Simulation summary

We ran HSE06 on LiTiRuO4 in Imm2 and found that its theoretical direct gap Eg^dir is 1.97 eV. When LiI in P63/mmc is calculated with r2SCAN, the crystal density is 4.10 g/cc, the decomposition energy (negative if stable) is 25 meV atom⁻¹ and the atomization energy per atom is 2.78 eV atom⁻¹. When LiI (Fm-3m) is measured, the density is 4.06 g/cm³ (activated scintillator) and the cohesive energy is 536.62 kJ/mol (298 K). When OsMnSr2O6 in C2/c is calculated with r2SCAN, the theoretical direct gap Eg^dir is 0.35 eV. We ran HSE06 on BaPb2C2O6F2 in R-3m and found that its theoretical direct gap Eg^dir is 5.45 eV. We ran r2SCAN on lithium aluminium sulfate in C2 and found that its E_form is -1.97 eV atom⁻¹. When RbCrO2 in P63/mmc is calculated with r²SCAN+rVV10, the average volume per atom is 12.8 Å3/atom. We ran r2SCAN on CoV2B2 in P4/mbm and found that its magnetic moment is 0.48 μB per atom. We ran r2SCAN on OsNiS4 in P21/c and found that its theoretical direct gap Eg^dir is 0.47 eV. We ran a learned potential, on a structure that the potential relaxed and DFT didn't on GaCuF6 in P-31c and found that its V_MLIP (MLIP-relaxed geometry, not DFT-relaxed) is 10.54 Å3/atom, its MLIP formation energy (MLIP-relaxed structure, no DFT relaxation) is -2.130 eV atom⁻¹ and its MLIP energy above competing phases (MLIP-relaxed structure, no DFT relaxation) is 25 meV atom⁻¹. We ran r²SCAN+rVV10 on KAg2AcTe4 in I4mm and found that its modulus of rigidity (G) is 13 GPa and its tensile modulus is 34 GPa. When ZrHf3O8 in P1 is calculated with r2SCAN, the E_form is -3.77 eV atom⁻¹. When BiCa3BO3 in P63/mmc is calculated with PBE, the theoretical bandgap energy is 1.84 eV. We ran r²SCAN+rVV10 on SrLi2GeTe4 in I-42m and found that its magnetic moment is 0.00 μB per atom. When RuCsO4 in Pnma is calculated with r2SCAN, the crystal density is 4.04 g/cc, the decomposition energy (negative if stable) is -18 meV atom⁻¹ and the atomization energy per atom is 4.29 eV atom⁻¹. When pyrochlore LHO is calculated with r²SCANh, the E_form is -3.88 eV atom⁻¹. We ran r²SCAN+U on Fe2OF4 in P2/m and found that its average volume per atom is 13.4 Å3/atom. We ran r2SCAN on MoAlB4 in P6/mmm and found that its E_form is -0.17 eV atom⁻¹. We ran r²SCAN+U on trivanadium heptaoxide in P21/m (remark: the magnetic order is undecided) and found that its magnetic moment is 0.10 μB per atom. We ran r2SCAN on GaBe3Ti2 in R-3m (non-spin-polarized) and found that its modulus of rigidity (G) is 115 GPa and its tensile modulus is 269 GPa. We ran r2SCAN on GaAgTl2F6 in R3 and found that its average volume per atom is 16.6 Å3/atom. When LiBO2 in Pmc21 is calculated with r2SCAN, the theoretical direct gap Eg^dir is 7.15 eV. Experimentally, LiBO2 (P21/c) has an optical gap of 7.56 eV (vacuum-UV transmission cutoff). When TiZr2Te3 in P63/mmc is calculated with r2SCAN, the E_form is -0.94 eV atom⁻¹. When V2MnAg2SrO8 in C2/c is calculated with r²SCAN+U, the crystal density is 5.14 g/cc and the decomposition energy (negative if stable) is 23 meV atom⁻¹. When sodium lutetium tetrafluoride in P3 is calculated with r2SCAN, the magnetic moment is 0.00 μB per atom.